Simulation summary

Calculations on monoclinic ordered Sb₂Se₁.₅Te₁.₅ (Pm, no. 6) with MACE-MPA-0+D3(BJ) (machine-learned potential) yield a lowest optical phonon at the zone centre (negative if imaginary) of 12.28 cm⁻¹.
Calculations on CdV2SnO6 (R3) with PET-OMat-S (machine-learned potential) yield a lowest optical phonon at the zone centre (negative if imaginary) of -237.7 cm⁻¹.
Calculations on fluorite-type scandium(II) hydride (under biaxial strain of +2% in the (001) plane) with PET-OMAD-S (machine-learned potential) yield a lowest optical phonon at the zone centre (negative if imaginary) of 1011 cm⁻¹.
With DFT (LDA), we obtain for tetragonal In₅AlBi₆ (P4̄m2, no. 115) a lowest optical phonon at the zone centre (negative if imaginary) of 20.13 cm⁻¹.
Calculations on Zn2SeTe (P-4m2) with DFT (PBEsol) yield a lowest optical phonon at the zone centre (negative if imaginary) of 59.21 cm⁻¹.
Calculations on orthorhombic perovskite barium metatitanate (under biaxial strain of -2.4% in the (100) plane) with rigid-ion Morse (force field) (remark: doubtful) yield a lowest optical phonon at the zone centre (negative if imaginary) of 195.5 cm⁻¹.
Calculations on orthorhombic CaInCo₂Al₈ (Cmmm, no. 65) with MACE-MPA-0 (machine-learned potential) yield a lowest optical phonon at the zone centre (negative if imaginary) of 28.28 cm⁻¹.
Calculations on rhombohedral KCd₄P₃ (R3̄m, no. 166) (under biaxial strain of +1.5% in the (0001) plane) with DFT (PBEsol) yield a lowest optical phonon at the zone centre (negative if imaginary) of 39.74 cm⁻¹.
With DFT (PBEsol), we obtain for spinel Y2CdS4 (Fd-3m) (+1% biaxial strain in the (001) plane, other dimensions held) a lowest optical phonon at the zone centre (negative if imaginary) of 55.43 cm⁻¹.
With DFT (LDA), we obtain for AlB5As6 (P-6m2) a lowest optical phonon at the zone centre (negative if imaginary) of -331.4 cm⁻¹.
Calculations on a sheet of MoSe2 (-1.2% uniaxial strain in its plane, at right angles to a shortest lattice vector) with GFN1-xTB (tight binding) yield a lowest optical phonon at the zone centre (negative if imaginary) of 140.1 cm⁻¹.
Calculations on CuPt-ordered Ga₀.₅Al₀.₅As (+3% [0001] uniaxial strain) with DFT (PBE) yield a lowest optical phonon at the zone centre (negative if imaginary) of 68.92 cm⁻¹.
Calculations on trigonal C₃Si (P3m1, no. 156) (under +2.4% shear between [0001] and [11̄00]) with DFT (PBEsol) yield a lowest optical phonon at the zone centre (negative if imaginary) of 317.1 cm⁻¹, a mean electronic relative permittivity of 7.339 and a long-wavelength refractive index (mean over directions) of 2.709.
Calculations on trigonal AlNiCu (P3m1, no. 156) with SevenNet-0 (machine-learned potential) yield a lowest optical phonon at the zone centre (negative if imaginary) of 108.2 cm⁻¹.
Experiment gives Ga0.5Al0.5N (alloy, P63mc) an electronic permittivity of 4.4 (film, in the basal plane, infrared ellipsometry). With DFT (PBEsol), we obtain for trigonal ordered Ga₀.₅Al₀.₅N (P3m1, no. 156) (under biaxial strain of -1.5% in the (0001) plane) a lowest optical phonon at the zone centre (negative if imaginary) of 82.75 cm⁻¹, a mean electronic relative permittivity of 5.124, a long-wavelength refractive index (mean over directions) of 2.264 and a birefringence (extraordinary less ordinary index) of 0.055.
Calculations on tetragonal InGaBN₃ (I4mm, no. 107) with SevenNet-0 (machine-learned potential) yield a lowest optical phonon at the zone centre (negative if imaginary) of -768.2 cm⁻¹.